Simulation summary

Compound, Symmetry, Case, experiment, Theory, Remark, Result
KHI2, #15, -, -, DD-r²SCANH, -, theoretical minimum direct band gap 6.411 eV
Cs3TeO4H, P-43m, -, -, mBJ, -, hole effective mass (harmonic mean over directions) 1.206 m_0
B3N2P, #21, -, -, PET-MAD-S 1.6 (machine-learned potential), -, arithmetic mean of the Voigt and Reuss shear moduli 237.8 GPa; VRH-averaged elastic modulus E 547.3 GPa; ν (Hill average) 0.151; Vickers hardness predicted by an empirical model 35.91 GPa; polycrystalline longitudinal sound velocity 13.39 km/s; transverse sound velocity vt of the polycrystalline aggregate 8.589 km/s
CuBi2CrO6, C2/m, -, -, PBEsol+SOC, -, average DOS within approximately ±0.4 eV of the Fermi level 0.432 states/eV per atom; largest local magnetic moment (spin contribution) 1.944 Bohr magnetons; magnitude of the largest atomic orbital magnetic moment 0.036 Bohr magnetons
Ge2Si3C2, #160, at 4 GPa, -, MACE-MPA-0 (machine-learned potential), -, lowest ω_opt(Γ) (< 0 if imaginary) 40.45 1/cm
Mg6SeTe5, R3, +3% biaxial strain in the (10-10) plane, -, PET-OMat-S (machine-learned potential), -, energy relative to the unstrained structure 10.68 meV atom⁻¹; avg. in-plane stress (+ = tension) 1.700 GPa
Cr7Ge, Pm-3, +0.5% biaxial strain in the (001) plane, -, GGA-PBEsol, -, volume 12 Å³ per atom
ZrPt2S2Te4, #156, +1.5% biaxial strain parallel to (0001), -, BEEF-vdW, -, volume 26 Å³ per atom
PbZn3Se4, #215, keeping the PbZn3S4 lattice, -, optB88-vdW, "doubtful: the pseudopotential, basis or grid may have caused an error; without LO-TO splitting", highest optical phonon frequency at Γ 266 1/cm
HfSn3O8, #10, -, -, optB86b-vdW, -, theoretical Eg 1.7 eV
BaCd2O3, #164, -, -, LAK, doubtful, hole effective mass (harmonic mean over directions) 1.140 m_0
MgGaP, #129, -, -, r²SCAN, -, unit-cell edge length a 3.680 Å; c 8.572 Å; D_calc 3.575 g cm⁻³; mean nearest-neighbor separation 2.410 Å; average P nearest-neighbor distance 2.304 Å
ordered Al0.5Ga0.5P0.5Sb0.5, #26, -, -, PET-MAD-S 1.6 (machine-learned potential), -, bulk modulus K 63 GPa
HgZn4Te5, P3m1, -, -, GGA-PBEsol, -, C13 27.89 GPa; C33 95.31 GPa; C44 17.23 GPa; ν (Hill average) 0.309; polycrystalline longitudinal sound velocity 3.470 km/s; transverse sound velocity vt of the polycrystalline aggregate 1.823 km/s
body-centered cubic lithium, -, uniaxial strain ε = +1.2% along [001], "unstrained Li (bcc, Im-3m): density 0.53 g/cm³ (293 K)", r²SCAN, -, D_calc 0.549 g cm⁻³; mean nearest-neighbor separation 3.010 Å; minimum distance from Li to its nearest neighbors 3.010 Å; longest Li bond length in the first coordination shell 3.010 Å; mean strain normal to the load axis -0.652 %
Cd4MgZnSe5Te, Cm, -, -, r²SCAN+SOC, -, volume 28 Å³ per atom
B1 aluminum phosphide, -, -, -, GGA-PBEsol, -, volume 16 Å³ per atom
Ag2AlBS4, #82, -, -, MACE-MPA-0 (machine-learned potential), -, bulk modulus K 72 GPa
ZrIrCoAl, #216, -, -, vdW-DF2, -, volume 16 Å³ per atom
K3In2Br5, #139, -, -, HSE, -, theoretical Eg 2.5 eV
delafossite silver aluminate, #166, sheared by +1.5% between the [0001] and [11-20] axes, "unstrained AgAlO2 (3-layer polytype, R-3m): highest zone-centre phonon 711 cm⁻¹ (powder, Raman)", SG4, without LO-TO splitting, highest optical phonon frequency at Γ 692 1/cm
AlB2, P6/mmm, +2.4% uniaxial strain along [11-20], -, SG4, -, lowest ω_opt(Γ) (< 0 if imaginary) 280.2 1/cm
SrAg2GaIn, Imm2, -, -, LDA, -, volume 22 Å³ per atom
Ba3CoO6, #12, -, -, optPBE-vdW, -, average DOS within approximately ±0.2 eV of the Fermi level 0.785 states/eV per atom; spin polarization around the Fermi energy -99.06 %; largest local magnetic moment (spin contribution) 1.481 Bohr magnetons